Calculated properties

Q: What does hybrid DFT (HSE06) give for BiAs$_{2}$P$_{7}$ (P2$_{1}$/c, No. 14)?
A: The volume per atom is 29.0 Å³/atom.

Task: estimate the a hydrogen-like model (on r2SCAN+rVV10's band mass) result for a nitrogen vacancy defect in In$_{2}$AlN$_{3}$ (Cmc2$_{1}$, No. 36) (remark: a hydrogen-like estimate).
Answer: DD-RSH-CAM donor transition level below the conduction band minimum 0.02 eV

Q: What does r2SCAN+rVV10 give for the Si$_{2}$BC$_{2}$P (310) surface (Cmc2$_{1}$, No. 36)?
A: The specific surface energy is 2.32 J/m².

Task: estimate the r2SCAN+rVV10 result for CsRbAgNbS$_{4}$ (C2/c, No. 15).
Answer: volume per atom 30.3 Å³/atom

Task: estimate the r2SCAN+U+rVV10 result for Cu$_{16}$Al$_{16}$Si$_{4}$O$_{41}$ (Cm, No. 8) (remark: the magnetic order is undecided).
Answer: net magnetic moment μ 0.03 Bohr magnetons per atom

Q: What does HSE06, as a correction to r2SCAN+rVV10 give for the Sc$_{2}$Al$_{2}$Si$_{11}$C$_{11}$O$_{6}$ (0001) surface (P3m1, No. 156)?
A: The IP_HSE06 is 8.17 eV and the E$_{vac}$ − E$_{C}$ (HSE06) is 5.67 eV.

Task: estimate the hybrid DFT (HSE06) result for ordered Sn$_{0.5}$Ge$_{0.5}$F$_{3}$ (P312, No. 149).
Answer: computed E$_{g}$^dir 4.68 eV

As measured, SnS (Pnma) has a volume of 24.19 Å³/atom (diffraction).
Task: estimate the rev-vdW-DF2 result for α-SnS (Pnma).
Answer: volume per atom 24.6 Å³/atom

Q: What does DFT (r2SCAN) give for the AgPbAuO$_{2}$ (121) surface (C2/c, No. 15)?
A: The specific surface energy is 0.60 J/m².

Task: estimate the DFT (r2SCAN) result for Re$_{7}$MnB$_{16}$ (P$\bar{6}$m2, No. 187).
Answer: E$_{form}$ -0.42 eV per atom

Task: estimate the DFT (r2SCAN) result for KSmTe$_{2}$ (R$\bar{3}$m, No. 166).
Answer: r2SCAN-calculated ε$_{inf}$ 6.09

Q: What does r2SCAN+rVV10 give for LiSc$_{6}$RhBr$_{12}$ (R$\bar{3}$, No. 148)?
A: The G-modulus is 17 GPa and the E-modulus is 43 GPa.

Q: What does DFT (r2SCAN) give for YPd$_{2}$In (I4/mmm, No. 139)?
A: The net magnetic moment μ is 0.00 Bohr magnetons per atom.

Q: What does DFT (r2SCAN) give for the PbBe$_{3}$O$_{4}$ (10$\bar{1}$0) surface (P$\bar{6}$2c, No. 190)?
A: The IP is 4.65 eV.

Q: What does DFT (r2SCAN) give for Zr9Sn4C6 (R-3m)?
A: The bulk modulus B is 147 GPa.

Task: estimate the DFT (r2SCAN) result for Ca4MgNi (F-43m).
Answer: computed band gap 0.00 eV

Q: What does DFT (r2SCAN) give for CsSc$_{2}$Zr$_{2}$N$_{5}$ (Cmmm, No. 65)?
A: The crystal elongation from the Wulff construction is 1.13, the flatness of the equilibrium crystal habit is 1.27, the percentage area of the main crystallographic form in the equilibrium habit is 48 %, the weighted surface energy of the Wulff shape is 1.03 J/m², the formation energy E$_{f}$ of 5 nm NPs is -1.434 eV per atom and the degree of sphericity of the equilibrium crystal habit is 0.88.

Q: What does DFT (r2SCAN) give for Ti$_{2}$AlC (R$\bar{3}$m, No. 166)?
A: The volume per atom is 13.9 Å³/atom.

Q: What does hybrid DFT (HSE06) give for K$_{3}$TaTe$_{4}$ (I$\bar{4}$3m, No. 217)?
A: The computed band gap is 1.86 eV.

Q: What does DFT (r2SCAN) give for the WPt$_{3}$ (312) surface (Cm, No. 8)?
A: The r2SCAN-calculated hydrogen adsorption energy ΔE_H is -0.80 eV, the E$_{ads}$ of OH (r2SCAN) is -1.34 eV and the ΔE(H*) − ΔE(OH*) computed with r2SCAN is 0.54 eV.

Task: estimate the hybrid DFT (HSE06) result for Y$_{13}$Ir$_{3}$O$_{24}$ (R$\bar{3}$, No. 148).
Answer: net magnetic moment μ 0.00 Bohr magnetons per atom

Q: What does DFT (r2SCAN) give for Mn$_{2}$Fe$_{3}$GeSi$_{2}$ (Cmcm, No. 63)?
A: The E$_{form}$ is -0.24 eV per atom.

Task: estimate the r2SCAN+rVV10 result for Na$_{3}$NbSe$_{4}$ (P$\bar{4}$2$_{1}$c, No. 114).
Answer: E$_{form}$ -1.15 eV per atom

Q: What does DFT (r2SCAN) give for NbGa$_{2}$ (Fddd, No. 70)?
A: The net magnetic moment μ is 0.00 Bohr magnetons per atom.

Q: What does DFT (r2SCAN) give for ordered Sr$_{0.25}$Ca$_{0.75}$HfO$_{3}$ (Pm, No. 6)?
A: The volume per atom is 12.9 Å³/atom.

Task: estimate the DFT (r2SCAN) result for Li$_{8}$Ti$_{12}$B$_{32}$I (R$\bar{3}$m, No. 166).
Answer: bulk modulus B 91 GPa

Q: What does DFT (r2SCAN) give for the PbO (111) surface (Im$\bar{3}$, No. 204)?
A: The specific surface energy is 0.23 J/m².

Task: estimate the r2SCAN+rVV10 result for RaMgF$_{4}$ (Cmcm, No. 63).
Answer: volume per atom 14.6 Å³/atom

Q: What does DFT (r2SCAN) give for the Cu$_{4}$Te$_{2}$SI (112) surface (I$\bar{4}$2m, No. 121) (slab: large)?
A: The r2SCAN-calculated hydrogen adsorption energy ΔE_H is -0.59 eV, the E$_{ads}$ of OOH (r2SCAN) is 4.13 eV and the ΔE(H*) − ΔE(OOH*) computed with r2SCAN is -4.73 eV.

Q: What does DFT (r2SCAN) give for Y$_{2}$AgAuO$_{4}$ (P$\bar{6}$m2, No. 187)?
A: The E$_{form}$ is -2.46 eV per atom.

Task: estimate the DFT (r2SCAN) result for Ca$_{3}$V$_{2}$H$_{4}$Si$_{2}$O$_{8}$ (P$\bar{1}$, No. 2).
Answer: net magnetic moment μ 0.00 Bohr magnetons per atom

Task: estimate the r2SCAN+U result for InMoO$_{4}$ (Cmmm, No. 65).
Answer: volume per atom 12.1 Å³/atom